Simulation summary

When BaIrO3 (C2/c) is calculated with DFT (r2SCAN), the volume is 13.7 Å³ per atom. Experiment gives BaIrO3 (Pm-3m) a volume of 13.79 Å³/atom (diffraction).
We ran r2SCAN+U on Zn3V2O8 (zinc vanadium oxide) (P4332, no. 212) and found that its volume is 11.1 Å³ per atom.
We ran DFT (r2SCAN) on Pd2Pt5Hg2Bi4Te2 (R-3m) and found that its volume is 22.5 Å³ per atom.
We ran HSE06+D3 on LaCu3S3 (lanthanum copper sulfide) (R-3c, no. 167) and found that its volume is 16.8 Å³ per atom.
We ran DFT (r2SCAN) on Ta2Te2O11 (Pnma, no. 62) and found that its volume is 11.8 Å³ per atom.
When Ga5SbAs4 (P21) is calculated with r2SCAN+rVV10, the volume is 23.6 Å³ per atom.
We ran DFT (r2SCAN) on YPd6O8 (yttrium palladium oxide) (Fm-3m, no. 225) and found that its volume is 14.7 Å³ per atom.
When InGeSe3 (P-31m) is calculated with r2SCAN+rVV10, the volume is 25.7 Å³ per atom.
We ran DFT-PBEsol on Na2Ca2(SO4)3 (I213) and found that its volume is 13.3 Å³ per atom.
When Li2GeSe3 (Cmc21, no. 36) is calculated with r2SCAN+rVV10, the volume is 23.5 Å³ per atom.
We ran DFT (r2SCAN) on Ca2As2O7 (P21/c, no. 14) and found that its volume is 13.5 Å³ per atom.
We ran DFT (r2SCAN) on Li2MgO2 (lithium magnesium oxide) (P42/nmc, no. 137) and found that its volume is 9.7 Å³ per atom.
When CaTi2Nb4N10 (P21/m) is calculated with DFT (r2SCAN), the volume is 12.1 Å³ per atom.
We ran DFT (r2SCAN) on GdPaO4 (Pmmn) and found that its volume is 13.2 Å³ per atom.
We ran r2SCAN+U on Ba4Co3IO12 (Im-3, no. 204) and found that its volume is 13.5 Å³ per atom.
We ran DFT (r2SCAN) on TiNi14Si (P4/mmm) and found that its volume is 10.7 Å³ per atom.